Calculated properties

[PBE] PdSe in P63/mmc: ⟨vF⟩ = 4.423 10⁵ m/s
[PBE] ordered W0.5Mo0.5Te2, free-standing 2D crystal: ionisation energy = 4.79 eV
[PET-OMat-S (machine-learned potential)] Ni3Cu3Sn2 in R-3m, at 10 GPa: volume = 12.8 Å³/atom
[rigid-ion Morse (force field)] CaZnO2 in P3m1: C44 = 3.02 GPa, Poisson's ratio νH in the Hill approximation = 0.446, longitudinal sound velocity vl (polycrystalline) = 5.260 km/s, speed of sound (shear waves, polycrystal) = 1.641 km/s, Debye temperature from elastic constants = 225.8 K
[PET-OMat-S (machine-learned potential)] TaNb3As2P2 in Cm (remark: without LO-TO splitting): maximum zone-center phonon frequency (no LO-TO splitting) = 378 cm-1
[WC] ordered NiSi0.25Ge0.75 in Pmn21, +1.5% [001] uniaxial strain: electronic DOS in a window of about ±0.4 eV centered on the Fermi energy = 0.326 states/eV per atom
[PBE+D3(BJ)] BiSbSe3 in Pnma, -1% [010] uniaxial strain: largest Sb–ligand distance in the first coordination shell = 3.046 Å, avg. transverse strain εT = 0.298 %
[LDA] TiVS4 in P-3m1, -2.4% (0001) biaxial strain: net spin moment = 0.00 μB per atom
[PBE0@PBE] GeSi5N8 in Pm, +1.5% uniaxial strain along [010]: theoretical direct band gap = 6.227 eV
[PBE] FeNbAs2Cl2 in P-6m2, alternating spin-up and spin-down (10-10) planes: net spin moment = 0.00 μB per atom
[r2SCAN] Pd3Nb2Te8 in Pbam (remark: doubtful: the gap is so narrow that the bands may be inverted): mh* (harmonic average over directions) = 0.566 m_e
[PBE] ordered Ga0.5In0.5Sb in Cm: mass density = 6.732 g/cm3, mean nearest-neighbour (NN) spacing = 2.919 Å, cell length a = 6.527 Å, unit-cell parameter b = 5.714 Å, unit-cell parameter c = 6.443 Å, angle between the a and c axes of the conventional cell = 118.5 deg
[PBE+U] RbMnBO3 in P213: net spin moment = 0.00 μB per atom
[MACE-MPA-0 (machine-learned potential)] MoSn3S8 in R-3m, -3.6% (11-20) biaxial strain: E_strained − E_unstrained = 16.27 meV/atom, average in-plane stress (tensile positive) = -3.347 GPa
[LDA] HfSc3 in P-6m2: min. optical phonon freq. at Γ (imag. as negative) = 74.79 cm-1
[PBEsol] AlCu2InO4 in P-3m1: min. optical phonon freq. at Γ (imag. as negative) = 48.83 cm-1
[r2SCAN] Sr3HfTi2O9 in P4/mmm, at 16 GPa: theoretical VBM–CBM gap = 2.43 eV
[PBEsol] HgS in P63mc, -1% [11-20] uniaxial strain: E_strained − E_unstrained = 0.324 meV/atom, uniaxial stress (+ tensile, − compressive) = -0.428 GPa
[PBEsol] ZrSiO4 in C2/m: theoretical VBM–CBM gap = 4.36 eV; vs experimental value: ZrSiO4 (amorphous): band gap = 6.0 eV
[r2SCAN+D3(BJ)] ZrGeTe4 in Cmc21, -3.6% [001] uniaxial strain: volume = 29.4 Å³/atom; vs experimental value: unstrained ZrGeTe4 (Cmc21): volume = 29.04 Å³/atom (150 K, diffraction)
[PBEsol] AlB2N2P in Imm2: cell length a = 2.558 Å, unit-cell parameter b = 4.218 Å, unit-cell parameter c = 14.54 Å, mass density = 2.277 g/cm3, mean nearest-neighbour (NN) spacing = 1.601 Å, shortest Al–neighbor distance in the first coordination shell = 1.861 Å
[PBEsol] ordered Hf0.5Zr0.5O2 in P21/c, +1.5% (001) biaxial strain: E_strained − E_unstrained = 5.635 meV/atom, average in-plane stress (tensile positive) = 4.877 GPa
[PBEsol] MoMn6Co in P-6m2: mass density = 9.184 g/cm3, mean nearest-neighbour (NN) spacing = 2.430 Å, cell length a = 5.013 Å, unit-cell parameter c = 4.025 Å, average distance from the Mn site to its 12 nearest neighbors = 2.490 Å
[LDA] tetrataenite (NiFe), at 15 GPa (remark: without LO-TO splitting): maximum zone-center phonon frequency (no LO-TO splitting) = 336 cm-1
[vdW-DF-C09] BiSn in Fm-3m: volume = 31.3 Å³/atom
[r2SCAN+rVV10] Ge2OF2 in C2/m: mh* (harmonic average over directions) = 0.871 m_e
[PET-MAD-S 1.6 (machine-learned potential)] W2MoN3 in R3: volume = 11.8 Å³/atom
[PET-OMat-S (machine-learned potential)] PbMg2N2 in P-3m1: volume = 14.9 Å³/atom
[HSE06@PBE] In2GaP3 in Imm2, +1.6% uniaxial strain along [010], other dimensions held: theoretical direct band gap = 1.470 eV
[PBE+D3(BJ)] Sn3S2Se4 in R3: mh* (harmonic average over directions) = 0.624 m_e, isotropic shear modulus μ (Hill approximation) = 20.63 GPa, polycrystalline Young's modulus (Hill) = 51.65 GPa, C11 = 109.3 GPa, C12 = 29.76 GPa
[r2SCAN] FeSb in P63/mmc, non-spin-polarized (remark: doubtful: it includes the strain energy of another functional's geometry): ΔE relative to the FM-initialized calculation = 385.5 meV per Fe atom
[PBE] NaLiI6O16 in P-4, +0.8% biaxial strain in the (100) plane: unit-cell parameter c = 6.078 Å